MACE-MPA-0 (machine-learned potential) predicts that Ti3CN2 (Immm) (remark: without LO-TO splitting) has a highest optical phonon frequency at Γ of 634 cm⁻¹.
GGA-PBE predicts that ScGaN2 (P3m1) has a computed minimum vertical band gap of 2.171 eV.
LDA predicts that Sn2Si4C3Ge3 (Cm) (remark: doubtful: it includes the strain energy of another functional's geometry) has an E_f of 0.39 eV atom⁻¹.
PBEsol0 gives YGa3Al4N8 (Cm) a computed minimum vertical band gap of 4.563 eV.
GGA-PBEsol predicts that Ti2SiGe (Pmmm) (+1% biaxial strain in the (001) plane) has an electronic DOS in a window of about ±0.2 eV centered on the Fermi energy of 0.606 states/eV per atom.
PBEsol+U predicts that LiFeHfO4 (I-4m2) has a net magnetic moment μ of 0.00 μB/atom.
r²SCAN gives Ag2Br3 (R-3c) a computed band gap of 0.00 eV.
SevenNet-l3i5 (machine-learned potential) gives Ca2CuFeO4 (P4/mmm) (+2.4% biaxial strain in the (001) plane) an energy relative to the unstrained structure of 16.35 meV per atom and an average in-plane stress (tensile positive) of 8.566 GPa.
GGA-PBE gives Mn3FeP4 (Pm) (-0.75% biaxial strain in the (010) plane) a mean atomic volume of 11.7 Å³ per atom.
GGA-PBEsol gives AlGa2As3 (P3m1) a lowest optical-branch frequency at the BZ center (negative for an imaginary mode) of 57.88 cm⁻¹.
GGA-PBE gives a 2D slab of HfZrSe2Te2 (+3% uniaxial strain along a shortest lattice vector) a cell parameter a of 3.986 Å, a unit-cell edge length b of 6.668 Å, an average nearest-neighbour interatomic distance of 2.762 Å, a thickness t measured between outermost atomic centres of 3.652 Å, a shortest center-to-vertex distance in the Se coordination polyhedron of 2.678 Å and a d_max from Se to its first coordination shell of 2.729 Å.
PBEsol+D3 predicts that In3GaAs2Sb2 (P-4m2) has an E_f of -0.14 eV atom⁻¹.
GGA-PBE gives LiZnC12 (P6/mmm) a theoretical density of 1.907 g/cc, an average nearest-neighbour interatomic distance of 1.700 Å and a cell parameter a of 4.296 Å.
PET-OMat-S (machine-learned potential) gives PtPd2NiSi4 (Pm) a lowest optical-branch frequency at the BZ center (negative for an imaginary mode) of 73.98 cm⁻¹.
rev-vdW-DF2 predicts that ZnGeO2 (C2/m) (at 6 GPa) has a d_max from Zn to its first coordination shell of 2.218 Å and a relative volume change of -6.282 %.
GGA-PBE predicts that Cd5S3Te2 (I-4m2) has an electron effective mass of 0.07 m_e.
GGA-PBEsol predicts that SiGe (Pmma) has a mean atomic volume of 21.7 Å³ per atom.
GGA-PBE predicts that InBSH4 (F-43m) has an E_f of 0.20 eV atom⁻¹.
r²SCAN predicts that Na5LiS6 (Amm2) (-2.25% biaxial strain in the (001) plane) has an electron effective mass of 0.35 m_e.
WC predicts that ScInN2 (R-3m) (+0.75% biaxial strain in the (0001) plane) has a mean atomic volume of 12.0 Å³ per atom.
PET-OMAD-S (machine-learned potential) gives GeBi2S2Te2 (Imm2) a mean atomic volume of 28.9 Å³ per atom.
HSE03 gives a sheet of SnSb2Te4 a computed minimum vertical band gap of 0.866 eV.
r2SCAN+D3(BJ) gives HfZr3O8 (Immm) a mean atomic volume of 12.7 Å³ per atom.
GGA-PBEsol gives CoGe (R-3m) (+1% biaxial strain in the (11-20) plane, other dimensions held) an average nearest-neighbour interatomic distance of 2.453 Å, a shortest center-to-vertex distance in the Ge coordination polyhedron of 2.453 Å and a d_max from Ge to its first coordination shell of 2.461 Å.
PET-OMat-S (machine-learned potential) gives Fe3Pd (P-6m2) a mean atomic volume of 11.6 Å³ per atom. Measurements on Fe3Pd (Pm-3m) find a volume of 13.91 Å³/atom (diffraction).
GGA-PBE gives Ti3Co3SiGe2 (P-62m) (P-62m order with 67% unlike pairs) a net magnetic moment μ of 0.09 μB/atom.
r²SCAN gives TiSn3S4Se4 (Cm) (+1.5% uniaxial strain along [100]) a cell parameter a of 12.83 Å, a unit-cell edge length b of 7.531 Å, a lattice constant c of 7.395 Å, a theoretical density of 4.709 g/cc, an average nearest-neighbour interatomic distance of 2.554 Å and a shortest center-to-vertex distance in the Ti coordination polyhedron of 2.400 Å.
GGA-PBEsol gives MgMnCo2Ag2 (P2_1/m) (-2.25% uniaxial strain along [001]) a mean atomic volume of 13.8 Å³ per atom.
GGA-PBE gives Na2WSe4 (P-62m) a theoretical density of 5.412 g/cc, an average nearest-neighbour interatomic distance of 2.666 Å, a cell parameter a of 12.93 Å, a lattice constant c of 3.470 Å and a mean W-site bond distance (CN = 6) of 2.530 Å.
r²SCAN gives Fe5Co2Pt2Ni (P4/mmm) (+1% uniaxial strain along [110]) an electronic DOS in a window of about ±0.2 eV centered on the Fermi energy of 0.607 states/eV per atom, an electron spin polarization in an energy window around EF of -56.79 % and a highest spin magnetic moment among all atomic sites of 3.090 Bohr magnetons.
GGA-PBE predicts that TlCu2Br3 (Cmcm) (remark: doubtful) has an electron effective mass of 0.30 m_e.
MACE-MPA-0 (machine-learned potential) predicts that Fe2CoNi (P3m1) has a bulk modulus B of 160 GPa.